We ran DFT-PBE on BaNCTeCl (P21/m) (-2.4% biaxial strain in the (100) plane) and found that its energy difference ΔE with respect to the unstrained lattice is 3.297 meV atom⁻¹ and its mean in-plane stress (negative in compression) is -0.730 GPa.
We ran MACE-MPA-0+D3(BJ) (machine-learned potential) on La2ZnZrO6 (Fm-3m) and found that its atomic volume is 13.3 Å3/atom.
When In3P2As (P3m1) is calculated with DFT-PBEsol (remark: doubtful: the gap is so narrow that the bands may be crossed or inverted), the theoretical minimum direct band gap is 0.143 eV.
We ran GW (G₀W₀@PBE) on MgSrO4 (I422) and found that its theoretical minimum direct band gap is 4.945 eV.
We ran DFT-r2SCAN on CrNi4 (I4/m) (remark: doubtful: it includes the strain energy of another functional's geometry) and found that its formation energy per atom is 0.10 eV per atom.
We ran MACE-MPA-0 (machine-learned potential) on LaAgTi2O6 (P4/mmm) and found that its atomic volume is 12.1 Å3/atom.
As measured, unstrained Pb2ScNbO6 (alloy, Pm-3m) has a band gap of 3.2 eV (optical absorption edge). We ran GLLB-SC on Pb2ScNbO6 (Amm2) (+1.5% uniaxial strain along [100]) and found that its theoretical minimum direct band gap is 4.343 eV.
When ScAs (P63/mmc) (started as NiAs type) is calculated with WC (remark: doubtful: it includes the strain energy of another functional's geometry), the energy difference ΔE vs. the rock salt (B1) structure is 89.10 meV atom⁻¹.
We ran DFT-r2SCAN on Al3InAs4 (P-43m) (-0.5% uniaxial strain along [110]) and found that its atomic volume is 24.1 Å3/atom.
We ran PET-OMat-S (machine-learned potential) on Al5P3As2 (R3m) and found that its bulk elastic modulus is 75 GPa.
We ran DFT-PBEsol on Pb2HfZrO6 (P4/mmm) (at 9 GPa) and found that its lowest optical-branch frequency at the BZ center (negative for an imaginary mode) is -132.0 cm-1.
We ran MEAM (force field) on MnFe2Ni3 (P2/m) (-0.75% biaxial strain in the (001) plane) and found that its atomic volume is 11.5 Å3/atom.